Simulation summary

formula & space group & case & method & remark & result & measured \\
\hline
titanium dioxide & #154 & under biaxial strain of +2.4% in the (0001) plane & Buckingham (force field) & - & strain energy 2.804 meV per atom; average in-plane stress (tensile positive) 0.878 GPa & - \\
Ni3Cu3Sn2 & R3m & at 5 GPa & DFT-PBEsol & - & V/N 12.7 Å^3/atom & - \\
ordered W0.5Mo0.5GeSi & #8 & - & PET-OMat-S (machine-learned potential) & without LO-TO splitting & ω_max(Γ) 377 cm⁻¹ & - \\
ordered In0.5Ga0.5S & - & 2D form & DFT (LDA) & - & average electron effective mass 0.21 m_e & - \\
CdInAlO4 & #160 & under uniaxial strain of -2% in the [0001] direction & PBE+D3 & doubtful: the differences between the cells may be largely numerical noise or rounding & average electron effective mass 0.21 m_e & - \\
Ni4PtGe3 & #6 & - & DFT (LDA) & - & formation energy per atom -0.30 eV per atom & - \\
KYNiO3 & Imm2 & - & revPBE & doubtful: it includes the strain energy of another functional's geometry & formation energy per atom -1.76 eV per atom & - \\
ordered Zr0.75Ti0.25O2 & #115 & pressure: 2 GPa & MACE-MPA-0 (machine-learned potential) & - & V/N 11.3 Å^3/atom & - \\
hexagonal zirconium monophosphide & #194 & - & PET-OMat-S (machine-learned potential) & - & V/N 18.7 Å^3/atom & ZrP (Fm-3m): volume 18.30 Å³/atom (diffraction) \\
NiPt & #166 & under uniaxial strain of +1.2% in the [0001] direction & DFT-PBEsol & - & average transverse strain -0.286 % & - \\
Na2NiO2 & P21/m & - & DFT-PBEsol & - & V/N 12.0 Å^3/atom & Na2NiO2 (Cmc21): volume 11.84 Å³/atom (diffraction) \\
BaPtZnGa & #160 & - & DFT-PBE & - & N(E) within ~0.2 eV of E_F 0.517 states/eV per atom; average Fermi velocity 5.285 10⁵ m/s & - \\
Mn2Ag4GaSi & #166 & - & DFT-PBEsol & - & net magnetic moment μ 1.02 μB/atom & - \\
ordered NiGe0.5Si0.5 & #26 & - & WC & doubtful: it includes the strain energy of another functional's geometry & formation energy per atom -0.44 eV per atom & - \\
Ti2NF2I & Pmmm & - & SevenNet-0 (machine-learned potential) & - & lowest optical phonon frequency at Γ (imaginary shown as negative) 76.07 cm⁻¹ & - \\
ordered AlP0.25As0.75 & #38 & under biaxial strain of -0.8% in the (001) plane & MACE-MPA-0 (machine-learned potential) & - & V/N 22.5 Å^3/atom & - \\
Hf2VNbSi4 & #47 & - & rev-vdW-DF2 & - & V/N 16.0 Å^3/atom & - \\
ordered Mg0.25Zn0.5Hg0.25Se & #25 & under biaxial strain of -0.5% in the (001) plane & MACE-MPA-0 (machine-learned potential) & - & V/N 26.1 Å^3/atom & - \\
InB2N2Sb & #8 & - & rVV10 & - & formation energy per atom -0.17 eV per atom & - \\
HfVO4 & #65 & under uniaxial strain of -1.5% in the [001] direction & DFT-r2SCAN & - & net magnetic moment μ 0.17 μB/atom & - \\
MgSnS2 & #99 & - & DFT (LDA) & doubtful & m_h* (harmonic average over directions) 0.277 m_e & - \\
Zr2N & P42/mnm & +1.2% uniaxial strain along [001] & DFT-r2SCAN & - & average transverse strain -0.270 % & - \\
Mg3SeTe2 & #156 & - & DFT-PBEsol & - & C13 27.26 GPa; C33 64.52 GPa; C44 10.53 GPa; ν (Hill average) 0.356; longitudinal sound velocity v_l (polycrystalline) 3.913 km s⁻¹; S-wave velocity of the polycrystalline material 1.851 km s⁻¹ & - \\
HgSO4 & F-43m & - & PBEsol+U & - & V/N 24.8 Å^3/atom & HgSO4 (Pmn21): volume 12.65 Å³/atom (diffraction) \\